DFT results

crystal, space group, case, expt., method, remark, result
In2Al4P3Sb3, P3m1, -, -, TM, -, volume 26.0 Å³/atom
Pb2HgMgAs4, I-4, +0.5% biaxial strain in the (001) plane, -, r²SCAN, -, volume 29.8 Å³/atom
Ag3Mn, I4/mmm, -, -, MACE-MPA-0 (machine-learned potential), not the ground state, elastic constant C44 49.65 GPa; Poisson's ratio (Hill average) 0.346; longitudinal speed of sound in a polycrystal 3.768 km/s; transverse speed of sound in a polycrystal 1.829 km/s; elastic Debye temperature 236.2 K
Pt4IrNi3, I4/mmm, -, -, SevenNet-l3i5 (machine-learned potential), -, lowest optical phonon at the zone centre (negative if imaginary) 57.83 cm⁻¹
C5H8F4N2O, C2/c, -, -, HSE06, -, calculated smallest direct gap 6.412 eV
PbHg2STe2, Imm2, on the lattice of PbCd2STe2, -, r²SCAN, doubtful, mean electron effective mass 0.21 m_e
CuAg3Hg2Si2S8, P1, -, -, M06-HF, -, calculated smallest direct gap 6.987 eV
Al4NiCoO8, F-43m, -, -, HSE06, not the ground state, largest spin moment on one atom 2.688 μB
Al2Zn2N2SO, Pm, on the lattice of Zn2Ga2N2SO, -, r²SCAN, -, hole mass (harmonic mean over directions) 0.576 m_e
Pt2NiAl3, Ibam, -, -, EAM (force field), -, highest zone-centre vibration of the computed cell 303.9 cm⁻¹; energy relative to the P-4m2 order -9.410 meV/atom
Cu7W6, R-3m, "+3% uniaxial strain along [1-100], other dimensions held", -, PBEsol, -, "density of states within about 0.4 eV of the Fermi level 0.718 states/eV per atom; energy relative to the unstrained cell 12.16 meV/atom; uniaxial stress, positive in tension 9.869 GPa"
Cu2Zr8AsP, P4/m, at 10 GPa, -, r²SCAN, -, volume 17.9 Å³/atom
MoW3Te8, Imm2, +1% biaxial strain in the (010) plane, -, r²SCAN+rVV10, -, lattice constant a 3.582 Å; lattice constant b 28.31 Å; lattice constant c 6.204 Å; density 8.808 g/cm³; mean distance to the nearest neighbour 2.732 Å; shortest distance from W to its first shell of neighbours 2.730 Å
SrB2PtO6, R-3, -1.2% biaxial strain in the (0001) plane, -, HSE06, -, mean electron effective mass 1.85 m_e
GaNiMgO4, Imma, -, -, MACE-MPA-0 (machine-learned potential), -, volume 10.3 Å³/atom
SnMg2SiN4, I-4, -1% uniaxial strain along [001], -, HSE06@PBE, -, calculated smallest direct gap 3.711 eV
Mo2V7, C2/m, +0.75% biaxial strain in the (100) plane, -, PBEsol, -, volume 13.6 Å³/atom
Al8Ni2Nb, Immm, -, -, optB88-vdW, -, calculated band gap 0.00 eV
Na2MnTeO6, R3, spins alternating (0001) planes, -, HSE06, -, calculated band gap 3.95 eV
Li2InGaSSe3, P1, -, -, PBE0, -, calculated smallest direct gap 3.668 eV
Sc3Ni2Cu, P-3m1, -2.4% biaxial strain in the (0001) plane, -, r²SCAN, -, strain normal to the (0001) plane 2.352 %
TaPt2Al5, I4/mmm, -, -, PBEsol, -, volume 15.2 Å³/atom
SnAlV6, Pm-3, -, -, PBEsol, -, volume 14.1 Å³/atom
FrAuCu2S2, C2/m, -, -, PBEsol, -, calculated smallest direct gap 1.612 eV
NiErSb, F-43m, on the lattice of ErNiBi, -, PBEsol+DMFT, -, largest lasting moment of a d shell in the paramagnet 0.006 μB; largest instantaneous moment of a d shell 0.954 μB
CoTaVSi2, I-4m2, on the lattice of ZrTaCoSi2, -, PBEsol, -, net magnetic moment 0.67 μB/atom
Ag2Sb2MnSe6, C2, C2 order with 44% unlike pairs, -, PBEsol, -, density of states within about 0.4 eV of the Fermi level 0.312 states/eV per atom; spin polarisation near the Fermi level 34.75 %; largest spin moment on one atom 3.246 μB; energy relative to the C2/m order -0.246 meV/atom
Cr3Sr2As2O2, I4/mmm, spins alternating (100) planes, "Cr3Sr2As2O2 (I4/mmm): ordered moment 3.1 μB (for Cr, 4 K, neutron powder diffraction)", HSE06, -, largest spin moment on one atom 3.492 μB
rhombohedral CdUO4, -, "+4.5% biaxial strain in the (0001) plane, other dimensions held", -, HSE06, -, mean electron effective mass 3.55 m_e
MgIr2C6, Cmmm, -, -, MACE-MPA-0 (machine-learned potential), -, formation energy 1.93 eV/atom
TaRhCoZn, F-43m, "+3.6% biaxial strain in the (110) plane, other dimensions held", -, PBEsol, -, "orbital moment of the most magnetic element 0.040 μB; energy relative to the unstrained cell 48.08 meV/atom; mean in-plane stress, positive in tension 14.86 GPa"
La8Bi2Te4SeS, C2/m, -, -, r²SCAN, -, volume 33.1 Å³/atom